Calculated properties

formula & symmetry & system & method & remark & net magnetic moment μ [μ_B/atom] & lab value \\
\hline
DyIrSi3 & I4mm & - & PBEsol+SOC & - & 0.90 & - \\
tetragonal PbMnRb$_{2}$S$_{4}$ & I$\bar{4}$2m, tetragonal & - & DFT-PBEsol & not the ground state; doubtful: it relaxed to a cell whose proportions differ from the given one's by over 8% & 0.00 & - \\
tetragonal SnTi$_{2}$LaC & P4/mmm, tetragonal & - & DFT-HSE06 & - & 0.58 & - \\
rhombohedral GdNaSe$_{2}$ & R$\bar{3}$m, rhombohedral & - & mBEEF & - & 1.75 & - \\
KCoO2 & P4/nmm & +2% biaxial strain in the (001) plane & r2SCAN+rVV10 & not the ground state & 1.00 & - \\
trigonal MoCrSn$_{2}$S$_{8}$ & P3m1, trigonal & - & WC & not the ground state & 0.17 & - \\
EuVNiAs2 & I-4m2 & - & DFT-PBEsol & - & 1.60 & - \\
Mn2Co3Ga & Cmmm & - & HISS & doubtful: it relaxed to a cell whose proportions differ from the given one's by over 8% & 2.29 & - \\
CsCl-type CoSi & Pm-3m & -0.75% biaxial strain in the (001) plane & DFT-HSE06 & - & 0.47 & - \\
kesterite SnMnCu$_{2}$S$_{4}$ & - & on the lattice of Cu2MgSnS4 & HISS & - & 0.62 & unstrained SnMnCu2S4 (I-42m): saturation moment per atom = 0.5875 μB (in a saturating field, 1.4 K, vibrating-sample magnetometry) \\
tetragonal Fe$_{2}$La$_{2}$O$_{3}$S$_{2}$ & I4/mmm, tetragonal & - & rev-vdW-DF2+SOC & - & 0.85 & - \\
orthorhombic NiMn$_{3}$Lu$_{2}$Si$_{4}$ & C222, orthorhombic & - & v2-sregTM & - & 0.46 & - \\
γ′-Co$_{3}$Ti & - & -1.2% biaxial strain in the (111) plane & r2SCAN+rVV10 & doubtful & 0.69 & - \\
tetragonal MnLiCsTe$_{2}$ & I$\bar{4}$m2, tetragonal & - & DFT-PBEsol & not the ground state & 1.00 & - \\
tetragonal RhFr$_{2}$F$_{5}$ & P4/mmm, tetragonal & - & DFT-PBEsol & - & 0.02 & - \\
B2 NiMn & Pm-3m & +4.5% uniaxial strain along [111] & AM05 & - & 2.16 & - \\
OsAgO4 & I-4 & - & OFR2 & - & 0.15 & - \\
tetragonal Co$_{3}$SrO$_{4}$ & P4/mmm, tetragonal & - & PBEsol+SOC & - & 0.62 & - \\
trigonal Ti$_{2}$Ta$_{3}$CN$_{4}$ & P3m1, trigonal & - & DFT-HSE06 & - & 0.14 & - \\
γ′-Ni$_{4}$N & - & +2.4% biaxial strain in the (001) plane, other dimensions held & DFT-r2SCAN & doubtful: the cells may be in different spin or electronic states, so their differences needn't come from the stated change & 0.44 & - \\
CeAg2Ga & Fm-3m & - & DFT-HSE06 & - & 0.27 & - \\
hexagonal VKCl$_{3}$ & P6$_{3}$/mmc, hexagonal & - & DFT-HSE06 & not the ground state & 0.60 & - \\
cubic V$_{2}$CdO$_{4}$ & Fd$\bar{3}$m, cubic & - & r2SCAN+rVV10 & not the ground state & 0.57 & - \\
cubic RuTiK$_{2}$F$_{6}$ & Fm$\bar{3}$m, cubic & - & PBEsol+SOC & doubtful & 0.20 & - \\
MnFe2Al3 & P4/mmm & at 4 GPa & DFT-HSE06 & doubtful: the run may have ended in a false, metastable or unconverged electronic or spin state & 0.59 & - \\
orthorhombic Ni$_{5}$Pd & Cmmm, orthorhombic & - & vdW-DF-C09 & - & 0.59 & - \\
orthorhombic Ti$_{4}$CN$_{3}$ & Amm2, orthorhombic & - & DFT-r2SCAN & - & 0.21 & - \\
trigonal RuLiF$_{6}$ & P312, trigonal & +3% biaxial strain in the (11-20) plane & DFT-r2SCAN & - & 0.38 & - \\
tetragonal CoRu$_{2}$Mo & P4/mmm, tetragonal & on the lattice of TaRu2Co & MS2 & - & 0.12 & - \\
trigonal Cu$_{3}$FeC$_{6}$N$_{6}$ & P$\bar{3}$1m, trigonal & - & SCAN & - & 0.06 & - \\
Co3GeAl2 & P4/mmm & - & HSEsol & - & 0.32 & - \\
orthorhombic HfNbCrN$_{3}$ & Imm2, orthorhombic & - & DFT-r2SCAN & - & 0.40 & - \\